Crystal, Space group, System, measured, Functional, Cell volume per atom [Å^3/atom]
Ag, Fm-3m, -, "volume = 17.05 Å³/atom (293 K, diffraction)", AM05, 16.8
Al2AsSb, P3m1, -3% equibiaxial strain in (0001), -, DFT (PBEsol), 24.7
MgCd3Se2Te2, P3m1, -, -, DFT (PBE), 32.3
AgInTe2, R3m, -2.4% biaxial strain in the (11-20) plane, unstrained AgInTe2 (I-42d): volume = 33.02 Å³/atom (diffraction), DFT (PBEsol), 26.1
ZrTiSiGe, Pm, -, -, SevenNet-0 (machine-learned potential), 17.0
PdNiIn3, P3m1, +1.5% uniaxial strain along [0001], -, DFT (PBEsol), 18.6
VCo2NiSi2, P21/m, -, -, PET-OMat-S (machine-learned potential), 11.5
RuIrO4, Cmmm, -0.75% equibiaxial strain in (100), -, DFT (r2SCAN), 10.5